Computed values

formula & symmetry & case & functional & electron affinity [eV] & experimental value \\
\hline
CaFe$_{3}$O$_{5}$ & Cmcm & (001)-oriented surface, a half-occupied layer of Fe termination above O, from the bulk band edges & HSE06 & 2.85 & - \\
BaCrF$_{4}$ & I4/mcm & (101)-oriented surface, F termination above Ba, from the bulk band edges & HSE06 & 0.07 & - \\
Mg$_{2}$GaVN$_{4}$ & Pmn2$_{1}$ & (110)-oriented surface, Ga termination above N, from the bulk band edges & r²SCAN & 2.39 & - \\
AgInTeS & Cc & (010) surface, ending in Ag over InTeS, from the bulk band edges & r²SCAN+rVV10 & 4.83 & - \\
SrAl$_{2}$SiO$_{3}$N$_{2}$ & P2$_{1}$2$_{1}$2$_{1}$ & (010)-oriented surface, Sr termination above N (out of AlN), Al (out of AlN) and O, from the bulk band edges & HSE06 & 1.33 & - \\
In3GaN4 & Cm & (11-1) surface, ending in In2N2 over InGaN2, from the bulk band edges & HSE06 & 4.23 & - \\
ZnSnSbP & Cc & (010)-oriented surface, SnSb termination above P, from the bulk band edges & r²SCAN+rVV10 & 4.23 & - \\
Cu$_{4}$TiSe$_{4}$ & I-42m & (101)-oriented surface, a half-occupied layer of Cu termination above Se, Cu, Se and CuTi, from the bulk band edges & HSE06 & 3.21 & - \\
InGa$_{7}$As$_{8}$ & F-43m & (110)-oriented surface, InGa$_{3}$As$_{4}$ termination above Ga$_{4}$As$_{4}$, from the bulk band edges & HSE06 & 4.17 & - \\
Sr5Sb3F & I4/mcm & (001) surface, ending in half a plane of SbF over 2 Sr, from the bulk band edges & HSE06 & 2.89 & - \\
příbramite (CuSbSe2) & Pnma & (100) surface, ending in 2 Se over Sb, from the bulk band edges & r²SCAN+rVV10 & 4.36 & CuSbSe2 (Pnma): electron affinity = 3.84 eV (hydrazine solution-processed film, from valence band edge plus gap) \\
Cu$_{4}$In$_{3}$AlSe$_{8}$ & P1 & (01-5)-oriented surface, Cu$_{4}$In$_{3}$AlSe$_{6}$ termination above 2 Se, from the bulk band edges & r²SCAN & 4.75 & - \\
BaCaCuF$_{6}$ & Imma & (010)-oriented surface, a half-occupied layer of F termination above Cu, from the bulk band edges & r²SCAN & 4.68 & - \\
Sr$_{2}$BiGaO$_{6}$ & I4/m & (110)-oriented surface, a half-occupied layer of Sr$_{2}$O$_{2}$ termination above O, from the bulk band edges & r²SCAN & 4.25 & - \\
Ag$_{2}$ZnSiO$_{4}$ & Pc & (010)-oriented surface, O termination above AgZnO, from the bulk band edges & r²SCAN & 5.04 & - \\
brannerite-type MnV2O6 & C2/m & (010) surface, ending in MnV2O6 over MnV2O6, from the bulk band edges & HSE06 & 4.36 & - \\
Sr$_{2}$Cu$_{2}$ZnO$_{2}$S$_{2}$ & I4/mmm & (101)-oriented surface, ZnO termination above S, from the bulk band edges & r²SCAN & 3.09 & - \\
inverse spinel copper(II) gallate & Imma & (001)-oriented surface, a half-occupied layer of Ga termination above 2 O, from the bulk band edges & r²SCAN & 6.19 & - \\
Sc2Te3 & Fddd & (010) surface, ending in Sc2Te3 over Sc2Te3, from the bulk band edges & r²SCAN+rVV10 & 4.68 & - \\
CsNiI$_{3}$ & P6$_{3}$/mmc & (10-11)-oriented surface, a half-occupied layer of I termination above Ni, from the bulk band edges & r²SCAN+U+rVV10 & 4.71 & - \\
heterosite ferric phosphate & - & (110)-oriented surface, a half-occupied layer of O termination above Fe, a half-occupied layer of O and P, from the bulk band edges & r²SCAN+U & 5.78 & - \\
BaSrTeSe & R3m & (10-11)-oriented surface, a half-occupied layer of Ba termination above Se, from the bulk band edges & HSE06 & 1.34 & - \\
Cd$_{3}$ZnO$_{4}$ & Pmn2$_{1}$ & (110)-oriented surface, Cd termination above O and Cd, from the bulk band edges & r²SCAN & 5.36 & - \\
normal spinel magnesium indium sulfide & - & (100)-oriented surface, a half-occupied layer of Mg termination above In$_{2}$S$_{4}$, from the bulk band edges & HSE06 & 4.21 & - \\
alpha-TeO2 & P41212 & (100) surface, ending in Te over O, from the bulk band edges & r²SCAN & 2.56 & - \\
CoSn(BO$_{3}$)$_{2}$ & R-3 & (0001)-oriented surface, a half-occupied layer of Co termination above BO$_{3}$, from the bulk band edges & r²SCAN+U & 2.23 & - \\
SrTiO3 & Imma & (011) surface, ending in SrO2 over Ti, from the bulk band edges & HSE06 & 2.34 & SrTiO3 (perovskite, Pm-3m): electron affinity = 4.1 eV (single crystal) \\
CuNiFe4O8 & C2/m & (100) surface, ending in half a plane of Fe2O2 over O, from the bulk band edges & HSE06 & 6.03 & - \\
PbBiO(AsO4) & C2/m & (11-1) surface, ending in Pb over O, from the bulk band edges & HSE06 & 2.62 & - \\
α-Al$_{4}$SiC$_{4}$ & - & (21-30)-oriented surface, Al$_{3}$C$_{2}$ termination above Al$_{2}$Si$_{2}$C$_{4}$, from the bulk band edges & r²SCAN & 3.18 & - \\
MgCdS$_{2}$ & P-4m2 & (100)-oriented surface, CdS termination above MgS, from the bulk band edges & HSE06 & 3.93 & - \\
RbGdS2 & R-3m & (10-14) surface, ending in S over RbGd, from the bulk band edges & r²SCAN+rVV10 & 2.26 & - \\